- PdSeS in P212121: PBEsol volume 19.8 Å³ per atom
- Mn2Co2Pt2AlGa in P-4m2, 1 + 1 superlattice: PBEsol volume 13.0 Å³ per atom
- Cd2SeS in P3m1, 1 + 1 superlattice: HSE06 volume 27.2 Å³ per atom
- cubic CdMgMo6 in Pm-3, cubic, SL with (m, n) = (1, 1): PBEsol volume 15.7 Å³ per atom
- tetragonal AlPtW in P4/nmm, tetragonal: EAM (force field) volume 16.0 Å³ per atom
- cubic Co2NbMg in Fm-3m, cubic: PBEsol volume 13.3 Å³ per atom
- MgSnO3 in Cmcm: PBEsol volume 10.9 Å³ per atom
- monoclinic GaPdCoSr in P21/m, monoclinic, SL with (m, n) = (2, 2): r²SCAN volume 21.4 Å³ per atom
- monoclinic Ba3STeSe in P2/m, monoclinic, SL with (m, n) = (1, 1): HSE06 volume 37.5 Å³ per atom
- Li2WS3 in R-3c: PBEsol volume 14.9 Å³ per atom
- tetragonal YCaSeS in P4mm, tetragonal, SL with (m, n) = (4, 4): HSE06 volume 23.1 Å³ per atom
- tetragonal Al4RhPd in P4/nmm, tetragonal, SL with (m, n) = (2, 2): r²SCAN volume 16.8 Å³ per atom
- orthorhombic Sc3SiS2 in Immm, orthorhombic: HSE06 volume 18.5 Å³ per atom
- trigonal Ir3Si2 in P-3m1, trigonal: PBEsol volume 14.1 Å³ per atom
- monoclinic PbAuY2 in P21/m, monoclinic: PET-OMAD-S (machine-learned potential) volume 25.7 Å³ per atom
- trigonal InGaSeS in P3m1, trigonal: SevenNet-0+D3(BJ) (machine-learned potential) volume 25.2 Å³ per atom
- tetragonal AuZnNi8Sc2 in P-4m2, tetragonal, SL with (m, n) = (1, 1): PBEsol volume 12.5 Å³ per atom
- hexagonal close-packed titanium: PBEsol volume 16.6 Å³ per atom [measured: volume 17.64 Å³/atom (diffraction)]
- Ca6SiGeO2 in P4/mmm, 2 + 2 superlattice: PBEsol volume 20.3 Å³ per atom
- L12 Ni3Mn in Pm-3m, cubic: PBEsol volume 10.8 Å³ per atom [measured: volume 11.60 Å³/atom (diffraction)]
- cubic SnHf3 in Pm-3n, cubic: r²SCAN volume 21.6 Å³ per atom
- cubic Rh3GdC in Pm-3m, cubic: PBEsol volume 14.1 Å³ per atom
- BaSr2CaIr4 in Pm, 2 + 2 superlattice: PET-OMAD-S (machine-learned potential) volume 27.0 Å³ per atom
- rhombohedral AgAu in R-3m, rhombohedral: PBEsol volume 16.8 Å³ per atom
- monoclinic GaZnLiRh in Pm, monoclinic, SL with (m, n) = (1, 1): PBEsol volume 13.6 Å³ per atom
- orthorhombic TiHfI5Br in Amm2, orthorhombic, SL with (m, n) = (2, 2): rev-vdW-DF2 volume 35.0 Å³ per atom
- Heusler Ru2VSi: PBEsol (remark: not the ground state) volume 12.7 Å³ per atom
- trigonal ZnMgO2 in P3m1, trigonal, SL with (m, n) = (3, 3): PBEsol volume 11.8 Å³ per atom
- MoNi3Pd4 in P-4m2: r²SCAN volume 13.3 Å³ per atom
- tetragonal PtPdTm2Sb2 in P-4m2, tetragonal, SL with (m, n) = (1, 1): HSE12 (remark: doubtful: the cells may be in different spin or electronic states, so their differences needn't come from the stated change) volume 23.0 Å³ per atom
- rhombohedral Ag2AuPt in R-3m, rhombohedral, SL with (m, n) = (4, 4): PBEsol volume 16.2 Å³ per atom
- Cd4MgHgSe4Te2 in Pmm2, 1 + 1 superlattice: HSE06 volume 30.7 Å³ per atom